Simulation summary

* beta-H2CdO2: PBE+D3(BJ) total (electronic + ionic) dielectric constant 8.0
* Ca2VN3 (C2/c), biaxially strained by +2.25% in the (001) plane: DFT-PBEsol total (electronic + ionic) dielectric constant 18.5
* Si2N2O (Cmc21), +2.4% biaxial strain in the (010) plane: DFT-PBEsol total (electronic + ionic) dielectric constant 6.3 [experiment: unstrained Si2N2O (Cmc21): static permittivity 6.17 (dielectric measurement at 1 MHz)]
* ordered Hf0.75Zr0.25O2 (P-42m), uniaxially strained by -2% along [001]: DFT-PBEsol total (electronic + ionic) dielectric constant 54.7